hcp sodium by PBE -> volumetric mass density 1.029 g/cm3, average nearest-neighbor distance 3.743 Å, lattice parameter a 3.743 Å, c-axis lattice parameter 6.118 Å, average of the 12 shortest interatomic distances from the Na site 3.744 Å [observed: density 1.009 g/cm³ (hcp, 5 K, X-ray), a = 3.77, c = 6.15 Å (hcp)]
O6 Sr2 Ti1 Zr1 (I4/m) by PBE+U -> calculated electronic band gap 2.86 eV
KBBF (KBe2BO3F2) (R32) by HSE06@PBE -> calculated electronic band gap 7.78 eV [observed: optical gap 8.43 eV (UV absorption edge)]
Ir1 Si2 Ti1 (P2_1/m), biaxial ε∥ = +2%, (001) plane by r²SCAN -> lattice parameter a 4.779 Å, b-axis lattice constant 4.061 Å, c-axis lattice parameter 6.041 Å, volumetric mass density 8.533 g/cm3, average nearest-neighbor distance 2.454 Å, shortest Ir nearest-neighbour distance 2.443 Å
cubic SrF2 (Fm-3m) by r²SCAN -> calculated direct gap Eg,dir 7.702 eV
gaspéite (nickel carbonate) by PBEsol -> maximum spin magnetic moment on a single atom 1.542 Bohr magnetons [observed: ordered moment 1.9 μB (for Ni, at 4.5 K, by neutron diffraction, on a powder)]
Ga2 Lu1 Ni3 (P-62m) by PBE -> lattice parameter a 8.695 Å, c-axis lattice parameter 4.054 Å
C2 Ge2 Si3 Sn1 (Amm2) by PET-OMat-S (machine-learned potential) -> volume per atom 16.9 A^3/atom